DFT results

r²SCAN+rVV10 run on Hg5SeS4(11-20) surface (R3m) finished: VBM depth below vacuum = 5.7 eV
the study of doping limits (r²SCAN+rVV10, against HSE06's band edges) run on K2PdC2 (P-3m1) finished: n-type doping limit below the CBM = -0.89 eV, p-type pinning energy relative to the VBM = 1.21 eV, larger of the n-type and p-type doping limits = 1.21 eV
r²SCAN+rVV10 run on TlDyTe4 (P4/nbm) (remark: 4f moments left out) finished: magnetic moment per atom = 0.0 Bohr magnetons per atom
r²SCAN+rVV10 run on Ge5As2Te8 (P-3m1) finished: atomic volume = 27 Å³ per atom
r²SCAN+rVV10 run on In3Te4 (R-3m) finished: atomic volume = 31 Å³ per atom
DFT-HSE06 run on Ag3PS4 (Pmn21) finished: computed Eg^dir = 2.25 eV [measured: band gap = 2.43 eV (powder, diffuse reflectance)]
DFT-r2SCAN run on Ba4SbCl5(015) surface (Immm) finished: surface energy = 0.3 J m-2
DFT-r2SCAN run on MoCu8Ag16P7Se32 (P1) finished: formation energy from the elements = -0.2 eV per atom
DFT-r2SCAN run on RuMo3Nb4 (Pmmm) finished: atomic volume = 16 Å³ per atom
HSEsol run on defect chalcopyrite Ga2CdSe4 (I-4) finished: computed band gap Eg = 2.4 eV [measured: band gap = 2.47 eV (powder, 295 K, diffuse reflectance)]
DFT-r2SCAN run on Co2Hf3Si3 (Cmcm) finished: elongation of the equilibrium crystal habit = 1.05, equilibrium crystal shape (ECS) flatness = 1.15, dominant facet family's share of the equilibrium crystal shape (ECS) area = 18 %, weighted surface energy γ̄ (Wulff shape) = 2.236 J m-2, formation energy at a particle size of 5 nm = -0.552 eV per atom, sphericity (Wulff construction) = 0.95
DFT-r2SCAN run on HgGe2O5 (P-1), (011) surface finished: surface energy = 0.7 J m-2